Calculated properties

DFT-PBEsol gives the neutral point defect v_F in cubic CaF2 [Fm-3m, cubic] (24-atom cell, F-rich) (remark: doubtful: it includes the strain energy of another functional's geometry) an E_form of 6.67 eV.

PBE+D3(BJ) predicts that In6TeSSe4 [Cm] has an average volume per atom of 26.2 Å³ per atom.

When AlN (phase not stated) is measured, the electron affinity is 1.9 eV (clean surface, approximate). DFT-PBE gives a (001) slab of B1 AlN (4.0 Å film) an EA of 1.94 eV.

DFT-r2SCAN gives the neutral point defect H_i in hcp Hf (36-atom cell, from the pure elements) (remark: doubtful: it includes the strain energy of another functional's geometry) an E_form of -0.37 eV.

GFN1-xTB (tight binding) gives zincblende Si0.5Ge0.5 a ΔE_mix vs. Fd-3m Si and Fd-3m Ge of -50.91 meV per atom.

PET-OMat-S (machine-learned potential) predicts that the point defect Pb_Bi (site 1 of 3) in a sheet of Bi3SbTe6 (1 in 6) has a substitutional energy of -0.01 eV.

r²SCAN+D3(BJ) predicts that a (110) slab of orthorhombic SnSSe [Imma, orthorhombic] (10.6 Å film) has an EA of 5.20 eV.

DFT-PBE predicts that a (11-20) slab of trigonal ScYO3 [P3m1, trigonal] (3.5 Å film) has an average nearest-neighbor distance of 2.019 angstrom, a film thickness t from the outermost nuclear positions of 2.459 angstrom and a minimum distance between any two atoms of 1.947 angstrom.

r²SCAN+D3(BJ) predicts that trigonal S [P3_121, trigonal] has a conduction-band effective mass of 1.26 m_e.

PET-MAD-S 1.6 (machine-learned potential) gives trigonal ZrHfCN [P3m1, trigonal] a heat of formation of -1.43 eV atom⁻¹.

DFT-PBE predicts that a (100) slab of orthorhombic Si3CGe2 [Imm2, orthorhombic] (3.6 Å film) has an ionization potential (IP) of 5.00 eV.

DFT-PBEsol gives a (11-20) slab of rhombohedral ordered MgS0.5Se0.5 [R-3m, rhombohedral] (5.6 Å film) an ionization potential (IP) of 4.64 eV.

DFT-PBEsol gives monoclinic Ga4AlInN6 [Cm, monoclinic] a heat of formation of -0.60 eV atom⁻¹.

In experiments on bulk GaN (wurtzite, P63mc), the band gap is 3.51 eV (2 K). DFT-PBE predicts that a (10-10) slab of wurtzite GaN [P6_3mc, hexagonal] (8.3 Å film) has a calculated Eg^dir of 1.743 eV.

Experiment gives HfGeO4 (I41/a) a volume of 10.34 Å³/atom (diffraction). DFT-PBE gives orthorhombic HfGeO4 [Cmmm, orthorhombic] an average volume per atom of 11.3 Å³ per atom.

DFT-HSE06 predicts that trigonal HgCdSTe [P3m1, trigonal] (under +0.8% of biaxial strain in the (0001) plane (on the ordered crystal's own axes)) has a calculated highest occupied to lowest unoccupied eigenvalue gap of 0.000 eV.

Experimentally, CdTe (phase not stated) has an ionisation energy of 5.78 eV (photothreshold). PBE0@PBE gives the (10-10) surface of wurtzite CdTe [P63mc] (12.1 Å film) an ionization potential (IP) of 6.14 eV.

CHGNet 0.3.0 (machine-learned potential) gives NiHfO3 [R-3] a GH of 52.58 GPa, an isotropic Young's modulus in the Voigt–Reuss–Hill (VRH) scheme of 139.8 GPa, an elastic stiffness c11 of 237.5 GPa, an elastic stiffness c12 of 124.2 GPa, an elastic stiffness c13 of 89.49 GPa and an elastic stiffness c33 of 172.8 GPa.

DFT-PBEsol predicts that the (001) surface of CoPd [C2/m] (13.1 Å film) has a net magnetic moment μ of 1.15 μB/atom.

PET-MAD-S 1.6+D3(BJ) (machine-learned potential) gives cubic ordered Al0.25Ga0.75Sb [P-43m, cubic] an average volume per atom of 28.6 Å³ per atom.

DFT (LDA) gives triclinic InYSiGeO7 [P1, triclinic] an average volume per atom of 12.5 Å³ per atom.

Experimentally, Na3Sb (hexagonal, P63/mmc) has an electron affinity of 2.5 eV (n-type photocathode). PBE+D3 predicts that a (0001) slab of hexagonal Na3Sb (14.3 Å film) has an EA of 1.70 eV.

DFT-PBE gives orthorhombic PbCa2O4 [Pbam, orthorhombic] a mean high-frequency relative permittivity of 4.737 and a static refractive index n(0) averaged over directions of 2.176.

DFT-PBE predicts that an isolated sheet of Si4H (with Cl for the outermost H) has an average nearest-neighbor distance of 2.249 angstrom, a distance between the outermost atomic planes of 14.37 angstrom and a nearest-neighbor distance between a substituted site and the rest of the film of 2.076 angstrom.